Calculated properties

Crystal, Symmetry, Case, experimental value, Functional, Remark, Calculated VBM–CBM gap [eV]
IrInS4, P2/m, on the lattice of IrAuS4, -, HSE06, -, 1.01
NaNCO, R3m, -, -, HSE06, -, 5.93
Al2S3, C2/c, on the lattice of Al2Se3, "unstrained Al2S3 (α, P61): band gap = 4.1 eV (300 K)", r2SCAN, "doubtful: a control may not isolate what it is meant to, or may not be quite as described", 2.08
Al4NP2Sb, Amm2, Pm order with 62% unlike pairs, -, HSE06, -, 0.00
SnBi4S7, Cm, -, -, PBEsol+D3, -, 0.54
HfZr6In, Amm2, -1.6% uniaxial strain along [001], -, PBEsol, -, 0.00
La2YScO6, P-6m2, "-3% uniaxial strain along [0001], other dimensions held", -, HSE06, -, 3.04
ScF3, P63/mmc, on the lattice of YF3, -, LC-ωPBE, -, 12.23
FeSn, C2/m, spins alternating (010) planes, "FeSn (P6/mmm): band gap = 0 eV (metallic, no gap)", r2SCAN, -, 0.00
TaV2C2, Cmc21, -, -, r2SCAN, -, 0.00
Sc4RuCo, P4/mmm, -, -, LDA, -, 0.00
CaC2, P-1, -, -, WC, -, 0.99
SrLaFe2O5, P4/mmm, -, -, HSE06, -, 0.00
NaBeAs, P4/nmm, -, -, PBEsol, -, 1.28
Pt2PdSe6, P-31m, +0.75% shear strain between [11-20] and [1-100], -, HSE06+D3(BJ), -, 0.00
Cd4Hg2SeTe5, Cm, -, -, PBEsol, doubtful: the gap is so narrow that the bands may be crossed or inverted, 0.03